DFT results

- Mn3Fe3Zr2N2 (space group P-4m2, #115): LDA volume per atom 10.8 Å³ per atom
- Sr2HfZrO6 (space group C2/m, #12): PBEsol volume per atom 13.6 Å³ per atom
- DyMnZn4 (space group Pmma, #51): PBE volume per atom 17.6 Å³ per atom
- ZnTe (space group P6_3mc, #186): PBE volume per atom 29.4 Å³ per atom [expt.: ZnTe (F-43m): volume = 28.22 Å³/atom (diffraction)]
- CuGaOTe (space group P3m1, #156), at 1.5 GPa: MACE-MPA-0 (machine-learned potential) volume per atom 18.8 Å³ per atom
- rock-salt GeS (space group Fm-3m): LDA volume per atom 18.5 Å³ per atom [expt.: GeS (Pnma): volume = 20.48 Å³/atom (diffraction)]
- Sn2PtS4Se2 (space group P3m1, #156): PBE+D3(BJ) volume per atom 21.7 Å³ per atom
- TiSn2S3Se3 (space group P3m1, #156), -2.4% uniaxial strain along [1-100]: SevenNet-l3i5+D3(BJ) (machine-learned potential) volume per atom 22.4 Å³ per atom